How well do first-principles methods describe SrMgSn (Pnma)?

Volume: calculated: DFT (LDA) 27.55 Å³/atom; mBEEF 29.58 Å³/atom; MACE-MPA-0 (machine-learned potential) 29.56 Å³/atom; DFT-HSE06 29.62 Å³/atom; PET-OMat-S (machine-learned potential) 29.94 Å³/atom; DFT-r2SCAN 29.61 Å³/atom; DFT-PBE 30 Å³/atom; PET-OMAD-S (machine-learned potential) 28.71 Å³/atom; SevenNet-l3i5 (machine-learned potential) 30.13 Å³/atom; N12 28.51 Å³/atom; r2SCAN+rVV10 29.23 Å³/atom; DFT-PBEsol 28.71 Å³/atom | expt.: 29.35 Å³/atom (diffraction)